Task: estimate the PET-MAD-S 1.6 (machine-learned potential) result for φ-In2Ag.
Answer: average volume per atom 22.5 Å3/atom
Experimentally, it has a volume of 22.17 Å³/atom (diffraction).

Q: What does RPA@r2SCAN give for NbV2Al (space group I4/mmm)?
A: The alloy formation enthalpy from the P4/mmm parent compounds V3Al and Nb3Al is 35.89 meV atom⁻¹.

Q: What does LDA give for orthorhombic Al9WTi2 (space group Fmmm) (remark: doubtful: it includes the strain energy of another functional's geometry)?
A: The ΔHf is -0.36 eV atom⁻¹.

Q: What does DD-r2SCANH give for monoclinic Rb4HClBr2 (space group P2/m) ([001] axis strained uniaxially by -3%)?
A: The computed direct gap Eg,dir is 6.673 eV.

Q: What does r²SCAN give for orthorhombic TiTaB4 (space group Pmma) (superlattice with a 2 + 2 repeat)?
A: The electronic DOS in a window of about ±0.4 eV centered on the Fermi energy is 0.230 states/eV per atom.

Task: estimate the SCAN+rVV10 result for monoclinic AgRhIrCa2 (space group Cm).
Answer: average volume per atom 20.7 Å3/atom

Task: estimate the r²SCAN result for In8P7As (space group P3m1).
Answer: average volume per atom 26.1 Å3/atom

Q: What does r2SCAN+rVV10 give for PbCdSn2Se4 (space group Pmmm)?
A: The computed Eg is 0.00 eV.

Q: What does PBEsol give for rhombohedral AgNO3 (silver nitrate) (space group R-3c)?
A: The ΔHf is -0.32 eV atom⁻¹.
In experiments on AgNO3 (Pbca), the formation enthalpy is -123.02 kJ/mol (standard enthalpy).

Task: estimate the PBEsol result for tetragonal GeSi3 (space group P-4m2) ([100] axis strained uniaxially by +2.4%).
Answer: strain energy 5.404 meV atom⁻¹ and uniaxial stress (+ tensile, − compressive) 3.462 GPa

Task: estimate the PBEsol result for zincblende gallium nitride.
Answer: average volume per atom 11.4 Å3/atom
When GaN (P63mc) is measured, the volume is 11.52 Å³/atom (diffraction).

Q: What does rVV10 give for monoclinic Zr4HfS10 (space group C2/m)?
A: The average volume per atom is 23.0 Å3/atom.

Task: estimate the r2SCAN+D3(BJ) result for tetragonal Nb4Ta3 (space group I4/mmm) (+0.75% isotropic strain within the (110) plane).
Answer: electronic DOS in a window of about ±0.2 eV centered on the Fermi energy 1.407 states/eV per atom, strain energy 1.211 meV atom⁻¹ and half-trace of the in-plane stress tensor (compression negative) 1.242 GPa

Q: What does HSE06 give for orthorhombic LaVO4 (lanthanum vanadate) (space group Pban)?
A: The computed Eg is 3.98 eV.
When LaVO4 (monoclinic monazite, P21/c) is measured, the band gap is 3.5 eV (powder).

Task: estimate the r²SCAN result for triclinic Bi3AgS6 (space group P-1) ([010] axis strained uniaxially by -1.6%) (remark: without LO-TO splitting).
Answer: highest Γ-point phonon frequency 333 1/cm

Q: What does AM05 give for ScGe2 (space group Cmcm) (+1% biaxial strain in the (001) plane)?
A: The electronic DOS in a window of about ±0.2 eV centered on the Fermi energy is 0.427 states/eV per atom.

Q: What does LDA give for CuPt-ordered AlGaAs2 (remark: doubtful: the gap is so narrow that the bands may be crossed or inverted)?
A: The computed Eg is 0.13 eV.

Q: What does r2SCAN+rVV10 give for monoclinic HfSSe (space group C2/m)?
A: The ρ_calc is 6.522 g/cm3, the nearest-neighbor distance averaged over all atoms is 2.585 Å, the unit-cell parameter a is 12.63 Å, the unit-cell parameter b is 3.690 Å, the c-axis lattice parameter is 6.390 Å and the lattice angle β of the conventional cell is 98.25 °.

Task: estimate the TASK result for tetragonal PtS (platinum(II) sulfide) (space group P4_2/m) (under biaxial strain of +1.5% in the (001) plane, other dimensions fixed).
Answer: computed Eg 0.57 eV
In experiments on unstrained PtS (P42/mmc), the optical gap is 0.8 eV (298 K).

Task: estimate the HSE06 result for orthorhombic BiCoSe (space group Pmn2_1).
Answer: G_Hill 68.65 GPa, aggregate Young's modulus Y (VRH) 166.8 GPa, νH 0.215, longitudinal wave speed cL in a polycrystal 4.396 km s⁻¹, aggregate shear-wave velocity VS 2.649 km s⁻¹ and elastic Debye temperature θD 323.3 K

Q: What does r2SCAN+D4 give for rhombohedral ZnCd2MgTe4 (space group R3m)?
A: The computed direct gap Eg,dir is 1.380 eV.

Q: What does PBEsol give for tetragonal AlInNa2S4 (space group I-4)?
A: The average volume per atom is 24.1 Å3/atom.

Q: What does r²SCAN give for LuCuGe (space group P63mc)?
A: The electronic DOS in a window of about ±0.2 eV centered on the Fermi energy is 0.118 states/eV per atom.

Q: What does PBEsol give for monoclinic InNa2Gd3S6 (space group C2/m)?
A: The hole effective mass (harmonic mean over directions) is 0.832 m_0, the G_Hill is 25.97 GPa, the aggregate Young's modulus Y (VRH) is 65.43 GPa, the highest spin magnetic moment among all atomic sites is 6.920 Bohr magnetons, the νH is 0.260 and the longitudinal wave speed cL in a polycrystal is 4.074 km s⁻¹.